PET-OMAD-S+D3(BJ) (machine-learned potential) run on Hf2ZrSSe5 (space group Cm) finished: ΔHf = -1.37 eV atom⁻¹
DFT (r2SCAN) run on diamond cubic Si (space group Fd-3m) finished: unit-cell parameter a = 5.449 angstrom, density ρ = 2.306 g/cm^3, ⟨dNN⟩ = 2.360 angstrom, mean separation ⟨d⟩ between silicon and its 4 closest neighbors = 2.360 angstrom [measured: a = 5.429 Å (diamond, 298 K), density = 2.33 g/cm³ (diamond type)]
DFT-PBEsol run on RuIr(11-20) (space group P-6m2, No. 187), 5.4 Å film finished: surface energy = 3.72 J/m²
r2SCAN+D4 run on rhombohedral Sb2Te3 (space group R-3m) finished: conduction-band effective mass = 0.12 m₀
DFT-PBEsol run on Al3GaP2As2 (space group Pm, No. 6) finished: density ρ = 3.487 g/cm^3, ⟨dNN⟩ = 2.387 angstrom, unit-cell parameter a = 6.457 angstrom, unit-cell edge length b = 3.929 angstrom, c-axis lattice parameter = 6.803 angstrom, β (conventional cell) = 90.04 deg
MACE-MPA-0 (machine-learned potential) run on HfZnO3 (space group R32, No. 155) finished: atomic volume = 12.0 Å³ per atom
r2SCAN+rVV10 run on ordered AlP0.5As0.5 (space group R3m, No. 160), neutral phosphorus vacancy, under +1.2% of biaxial strain in the (0001) plane ({111} on the underlying cubic axes), 28-atom cell finished: cell spin magnetic moment = 1 Bohr magnetons, largest local magnetic moment (spin contribution) = 0.061 Bohr magnetons
DFT (r2SCAN) run on Mg3Se2S(010) (space group Cmc2_1, No. 36), 10.8 Å film finished: IP = 6.51 eV
DFT (r2SCAN) run on LiAlF4, (110) film, about 9 Å thick finished: conduction band minimum below the vacuum level = 2.62 eV
r2SCAN+D3(BJ) run on Hf3SSe2Te3 (space group P3m1, No. 156) finished: unit-cell parameter a = 3.825 angstrom, c-axis lattice parameter = 19.36 angstrom
PBE+D3(BJ) run on HfSSe (space group P-3m1, No. 164), isolated sheet, 3 layers finished: ⟨dNN⟩ = 2.580 angstrom, z_max − z_min of the atomic positions = 14.88 angstrom, mean layer spacing = 5.882 angstrom
DFT-PBEsol run on Sb2S2BrI, selenium at the iodine position in a sheet, 16.7% Se (remark: doubtful) finished: IP = 5.56 eV
MACE-MPA-0 (machine-learned potential) run on NbMo (space group P2/m, No. 10) finished: incompressibility = 247 GPa
DFT (LDA) run on WSSe (space group P-6m2, No. 187), molybdenum at the tungsten position (next to 6 S), 1 in 8 (remark: doubtful: it includes the strain energy of another functional's geometry) finished: substitutional energy = -0.21 eV
optB88-vdW run on WTi3Se5S3 (space group P3m1, No. 156) finished: density of states N(E) averaged over approximately EF ± 0.4 eV = 0.353 states/eV per atom
MACE-MPA-0 (machine-learned potential) run on 6H-ZnS (space group P63mc), neutral Zn vacancy (site 2 of 3), 36-atom cell, S-rich finished: defect formation enthalpy ΔHf = 2.24 eV
MACE-MPA-0 (machine-learned potential) run on MgCd4ZnO6 (space group Cm) finished: arithmetic mean of the Voigt and Reuss shear moduli = 50.20 GPa, modulus of elasticity (Hill average) = 133.7 GPa, ω_max(Γ) of the simulation cell = 471.5 cm⁻¹, ΔH_mix relative to Mg5ZnO6 (C2/m) and Cd5ZnO6 (C2/m) = 25.67 meV/atom
DFT (LDA) run on BaSrHfZrO6 (space group P4/nmm, No. 129) (remark: doubtful: it includes the strain energy of another functional's geometry) finished: ΔHf = -3.90 eV atom⁻¹
revPBE run on Mg2Mn3O8 (space group C2/m, No. 12) finished: total magnetic moment per atom = 0.69 μB per atom
optB88-vdW run on zinc-blende InSb (remark: doubtful: the k-mesh, or the interpolation on it, may be too coarse) finished: arithmetic mean of the Voigt and Reuss shear moduli = 14.30 GPa, modulus of elasticity (Hill average) = 38.15 GPa, C11 = 52.05 GPa, C12 = 31.45 GPa, C44 = 17.81 GPa, νH = 0.334 [measured: shear modulus = 24.2 GPa (zincblende, isotropic polycrystal average), Young's modulus = 61.9 GPa (zincblende, isotropic polycrystal average), C11 = 66.69 GPa (300 K, ultrasound), C12 = 36.45 GPa (single crystal, 300 K), C44 = 30.18 GPa (zincblende, single crystal, 298 K), Poisson's ratio = 0.298 (isotropic average of measured elastic constants)]
DFT-PBEsol run on Mg6SbPAs2 (space group Fmm2, No. 42) finished: conduction-band effective mass = 0.17 m₀
DFT-PBE run on K2CdSiSe4(100) (space group I-4, No. 82), 11.3 Å film finished: surface energy = 0.19 J/m²
DFT-PBE run on InGaNSb (space group P3m1), (11-20) surface, 7.7 Å film finished: IP = 4.40 eV
non-SCC DFTB (tight binding) run on quartz (SiO2) (space group P3_121, No. 152), (10-10) surface, 15.9 Å film finished: surface energy = 1.34 J/m² [measured: surface energy = 1.03 J/m² (quartz, (10-10) face)]